Task: estimate the DFT (r2SCAN) result for trigonal ScZr2C3 [P-3m1].
Answer: calculated band gap 0.00 eV

Q: What does r²SCAN+rVV10 give for Mg2GaWO(OH)5Se2 [Pm]?
A: The calculated band gap is 1.01 eV.

Task: estimate the HSEsol result for In2AlAs3 [I-4m2].
Answer: calculated band gap 1.13 eV

Task: estimate the PBE0 result for rhombohedral Ba2SiO3(CN2) [R-3c] (spin polarisation off).
Answer: calculated band gap 5.39 eV

Q: What does DFT (r2SCAN) give for hexagonal SrAg4Au [P-6m2]?
A: The calculated band gap is 0.00 eV.

When SrAg2GeS4 (I-42m) is measured, the band gap is 1.73 eV (tetragonal Ag2BaGeS4 type, powder, diffuse reflectance).
Q: What does hybrid DFT (HSE06) give for SrAg2GeS4 [I-42m]?
A: The calculated band gap is 1.36 eV.

Q: What does DFT (r2SCAN) give for orthorhombic ScAlN2 [Pna21]?
A: The calculated band gap is 3.42 eV.

Q: What does r²SCAN+rVV10 give for Er15Ga2Si14 [Pmma] (remark: 4f levels left out)?
A: The calculated band gap is 0.00 eV.

Q: What does hybrid DFT (HSE06) give for trigonal BaB3N3F2 [P321]?
A: The calculated band gap is 5.88 eV.

Task: estimate the hybrid DFT (HSE06) result for orthorhombic BaMgTe2O7 [Ama2].
Answer: calculated band gap 3.87 eV

Q: What does hybrid DFT (HSE06) give for tetragonal CuAu2TaTe4 [P-42m]?
A: The calculated band gap is 1.55 eV.

Task: estimate the hybrid DFT (HSE06) result for Li2NiSnO4 [P2/m].
Answer: calculated band gap 3.80 eV

Task: estimate the HSEsol result for rhombohedral SnGeTe2 [R3m].
Answer: calculated band gap 0.48 eV

Q: What does hybrid DFT (HSE06) give for Ca6FeN5 [Pnma]?
A: The calculated band gap is 1.45 eV.

Q: What does HSEsol give for beta-MnS [F-43m]?
A: The calculated band gap is 3.28 eV.

As measured, CaTa4O11 (P6322) has a band gap of 4.5 eV (optical transmission).
Q: What does hybrid DFT (HSE06) give for calciotantite (CaTa4O11)?
A: The calculated band gap is 5.15 eV.